Computed values

Compound  Symmetry  Case  Method  Remark  Result  observed
SC16 gallium arsenide  Pa-3  uniaxially strained by +2% along [001]  SevenNet-l3i5 (machine-learned potential)  without LO-TO splitting  maximum zone-center phonon frequency (no LO-TO splitting) 211 1/cm  unstrained GaAs (F-43m): highest zone-centre phonon 268.2 cm⁻¹ (far-infrared ellipsometry)
niobium molybdenum germanide (NbMoGe$_{4}$)  C2/m  -  GGA-PBEsol  without LO-TO splitting  maximum zone-center phonon frequency (no LO-TO splitting) 253 1/cm  -
intermetallic HfZr$_{2}$Zn$_{3}$Al$_{6}$  C2/m  -  r2SCAN meta-GGA  -  enthalpy of formation -0.5 eV/atom  -
potassium gallium bromide (K$_{4}$GaBr$_{5}$)  I4  (001) in-plane biaxial strain of +1%  r2SCAN meta-GGA  -  strain-induced change in total energy 0.842 meV per atom; average in-plane stress (σ$_{xx}$ + σ$_{yy}$)/2 (tensile > 0) 0.377 GPa  -